Computed values

DFT-r2SCAN predicts that Sb substituting for Ni (site 1 of 2) in Ni3V2O8 in Cmce (1 in 6) (remark: doubtful) has a net spin magnetic moment per cell of 7 μ_B and a maximum local spin moment of 1.611 μ_B.

DFT-PBEsol predicts that Ge substituting for Sb in Ba2Au4Ga3Sb in P-4m2 (1 in 4) has a substitution energy E_sub of 0.10 eV.

In the lab, Sr3Rh8B6 (Fmmm) shows a = 5.572, b = 9.921, c = 17.118 Å (diffraction, on the paper's own axes). DFT-r2SCAN predicts that Sr3Rh8B6 in Fmmm has a cell parameter a of 5.578 angstrom, a lattice parameter b of 9.960 angstrom and a c of 17.10 angstrom.

DFT-HSE06 predicts that a (0 0 1) slab of MnCoPt2Ni2 in P2/m (film thickness 12.7 Å) has a magnetic moment of 1.47 μB/atom.

r²SCAN+SOC predicts that a (1 0 0) slab of BaRhIrSn2 in I-4m2 (film thickness 6.7 Å) has a workfunction of 3.50 eV.

SG4 gives a (11-20) slab of Ag3Al in R-3m (film thickness 5.8 Å) (remark: doubtful: it includes the strain energy of another functional's geometry) a surface formation energy of 1.17 J/m^2.

DFT-HSE06 gives a (1 0 1) slab of Nb8Au in I4/mmm (film thickness 12.7 Å) (remark: doubtful: it includes the strain energy of another functional's geometry) a surface formation energy of 2.52 J/m^2.

r²SCAN+D3(BJ) gives a (0 0 1) slab of FrVTe2 in C2/c (film thickness 11.3 Å) a maximum local spin moment of 2.215 μ_B.